DFT results

PBEsol gives monoclinic NbW2Mo3 (No. 12) a density of states within about 0.2 eV of the Fermi level of 0.474 states/eV per atom.
PBEsol predicts that cubic NbMo (No. 221) has a density of states within about 0.2 eV of the Fermi level of 0.601 states/eV per atom and a mean Fermi velocity of 8.237 10⁵ m/s.
PBE predicts that hexagonal ScHf5 (No. 189) has a density of states within about 0.2 eV of the Fermi level of 0.706 states/eV per atom.
PBEsol predicts that hexagonal TiMoN2 (No. 194) (-3% biaxial strain in the (0001) plane, other dimensions held) has a density of states within about 0.2 eV of the Fermi level of 0.566 states/eV per atom.
PBE gives Zr3Ga2 (P4/mbm) (+1.5% shear strain between [100] and [001]) a density of states within about 0.2 eV of the Fermi level of 1.106 states/eV per atom.
r2SCAN predicts that hexagonal Co4GeTi (No. 187) (remark: doubtful) has a density of states within about 0.2 eV of the Fermi level of 1.211 states/eV per atom, a spin polarisation near the Fermi level of -45.90 % and a largest spin moment on one atom of 1.475 μB.
PBE predicts that orthorhombic Ba2FeNbO6 (No. 38) has a density of states within about 0.2 eV of the Fermi level of 0.233 states/eV per atom, a spin polarisation near the Fermi level of -56.19 % and a largest spin moment on one atom of 3.579 μB.
rSCAN predicts that orthorhombic ZrMoSiGe (No. 47) (at 3 GPa) has a density of states within about 0.2 eV of the Fermi level of 0.516 states/eV per atom and a mean Fermi velocity of 5.789 10⁵ m/s.
r2SCAN gives cubic RbHgH3 (No. 221) a density of states within about 0.2 eV of the Fermi level of 0.125 states/eV per atom.
PBE+rVV10L gives Ni (Fm-3m) a density of states within about 0.2 eV of the Fermi level of 1.673 states/eV per atom, a mean Fermi velocity of 2.793 10⁵ m/s, a spin polarisation near the Fermi level of -79.27 %, a shear modulus (Hill average) of 97.98 GPa, a Young's modulus (Hill average) of 253.7 GPa and an elastic constant C11 of 285.7 GPa. In experiments on it, the shear modulus is 80 GPa, the Young's modulus is 207 GPa and the C11 is 261.2 GPa (0 K).
LDA predicts that B2 CoAl has a density of states within about 0.2 eV of the Fermi level of 0.447 states/eV per atom.
PBEsol gives orthorhombic Ru2Rh (No. 71) a density of states within about 0.2 eV of the Fermi level of 1.114 states/eV per atom and a mean Fermi velocity of 4.722 10⁵ m/s.
PBEsol gives tetragonal WCo3PtNi3 (No. 115) (+2% uniaxial strain along [110]) a density of states within about 0.2 eV of the Fermi level of 1.099 states/eV per atom, a spin polarisation near the Fermi level of -43.62 %, a largest spin moment on one atom of 0.931 μB, an energy relative to the unstrained cell of 4.709 meV/atom and a uniaxial stress, positive in tension of 6.464 GPa.
r²SCAN+rVV10 predicts that MnBiTe3 (C2/m) (remark: doubtful) has a density of states within about 0.2 eV of the Fermi level of 0.188 states/eV per atom.
vdW-DF predicts that trigonal Li2FeO2 (No. 164) (on the lattice of Li2MnO2) has a density of states within about 0.2 eV of the Fermi level of 0.421 states/eV per atom, a spin polarisation near the Fermi level of -100 % and a largest spin moment on one atom of 3.606 μB.
PW91+SOC gives cubic LaSe (No. 225) (on the lattice of LaTe) a density of states within about 0.2 eV of the Fermi level of 0.888 states/eV per atom and a mean Fermi velocity of 4.769 10⁵ m/s.